At the HSE06 level, a (11-20) thin film of Rb₂YScS₄ (rubidium yttrium scandium sulfide) (~8 Å thick, outermost Rb replaced by Na) shows a computed direct band gap of 3.457 eV.
According to HSE06, the (11-20) surface plane of rhombohedral SrIn₂P₂ (strontium indium phosphide) in R-3m (6.1 Å thick) has a computed direct band gap of 0.309 eV.
According to vdW-DF2, an ultrathin sheet of tetragonal At1 Ca1 F1 in P4/nmm (3-layer) has a computed direct band gap of 3.264 eV.
At the HSE06 level, tetragonal sodium gallate in I-42d shows a computed direct band gap of 4.534 eV.
At the HSE06 level, the (010) surface plane of triclinic Ba₂Se₃ (barium selenide) in P-1 (4.9 Å thick) shows a computed direct band gap of 2.830 eV.
According to PBEsol, the (110) surface plane of orthorhombic CdZnO₂ (cadmium zinc oxide) in Cmc2₁ (9.1 Å thick) (remark: doubtful: the cells may differ in a second way, such as a distortion that only some of them made, so their differences needn't come from the stated change) has a computed direct band gap of 0.488 eV.
According to r2SCAN, a (11-20)-oriented rhombohedral Mg2 S1 Te4 Zn3 surface in R3m (4.3 Å thick) has a computed direct band gap of 3.093 eV.
At the r2SCAN+D3(BJ) level, the (001) surface of RbBeF3 in P212121 (6.3 Å film) shows a computed direct band gap of 7.411 eV.
At the HSE06 level, the (110) surface of Fr4HfTe4 in I-42m (5.5 Å film) shows a computed direct band gap of 2.348 eV.
At the MS1 level, a (0001)-oriented hexagonal LaH₃O₃ surface in P6₃/m (5.7 Å thick) shows a computed direct band gap of 4.513 eV.
At the PBEsol level, a (11-20) thin film of As1 Hg1 P1 (approximately 9 Å thick, indexed in the unit cell of the ordered structure) shows a computed direct band gap of 0.328 eV.
According to SG4, a (100)-oriented orthorhombic Ag2 S1 Te1 surface in Cmc2₁ (6.7 Å thick) has a computed direct band gap of 0.684 eV.
At the HISS+SOC level, a sheet of Sb2SeTe2 in P-1 (2 layers) shows a computed direct band gap of 0.541 eV. In the lab, bulk Sb2SeTe2 (R-3m) shows a band gap of 0.34 eV (296 K, optical transmission).
According to HSE06, a (11-20)-oriented hexagonal potassium dichloroiodate surface in P6₃/mmc (7.5 Å thick) has a computed direct band gap of 3.286 eV.
At the HSE06 level, a (100)-oriented stannite-type Cu₂HgGeTe₄ surface (9.2 Å thick) shows a computed direct band gap of 0.539 eV.
According to HSEsol, the (010) surface plane of orthorhombic MgHgS₂ (magnesium mercury sulfide) in Pmc2₁ (14.0 Å thick) has a computed direct band gap of 2.349 eV.